r²SCAN+rVV10 run on monoclinic CaO2 (calcium peroxide) in #15 finished: net spin moment = 0.00 μB per atom
DFT-r2SCAN run on bismuth platinate pyrochlore finished: net spin moment = 0.00 μB per atom
DFT-r2SCAN run on Ca3H2CO4 in C2 finished: net spin moment = 0.00 μB per atom
DFT-r2SCAN run on rhombohedral CoPt3Sb8 in #148 finished: net spin moment = 0.00 μB per atom
DFT-r2SCAN run on orthorhombic CNd2Os2Sn in #71 (remark: 4f moments left out) finished: net spin moment = 0.00 μB per atom
DFT-r2SCAN run on monoclinic Gd3Ni2 in #12 finished: net spin moment = 4.61 μB per atom [observed: net moment = 4.2 μB/atom (at 5 K, by magnetisation, on a polycrystal)]
r²SCAN+rVV10 run on orthorhombic BeK2P2Zn in #59 finished: net spin moment = 0.00 μB per atom
HSE06+D3 run on pyrite platinum diphosphide finished: net spin moment = 0.00 μB per atom
DFT-r2SCAN run on rhombohedral BaAl2H8 (barium tetrahydroaluminate) in #166 finished: net spin moment = 0.00 μB per atom
DFT-r2SCAN run on orthorhombic CuGa3Sr2Y2 in #25 finished: net spin moment = 0.04 μB per atom
DFT-r2SCAN run on tetragonal BiDy5Pd2 in #140 (remark: 4f moments left out) finished: net spin moment = 0.00 μB per atom
DFT-r2SCAN run on orthorhombic Ca(N3)2 (calcium azide) in #70 finished: net spin moment = 0.00 μB per atom
r²SCAN+rVV10 run on rhombohedral KGeBr3 (potassium germanium bromide) in #161 finished: net spin moment = 0.00 μB per atom
DFT-r2SCAN run on tetragonal AsSbTa in #129 finished: net spin moment = 0.00 μB per atom
r²SCAN+D4 run on trigonal Cl12Ge3Y2 in #147 finished: net spin moment = 0.00 μB per atom
r²SCAN+rVV10 run on orthorhombic HRuTa in #51 finished: net spin moment = 0.00 μB per atom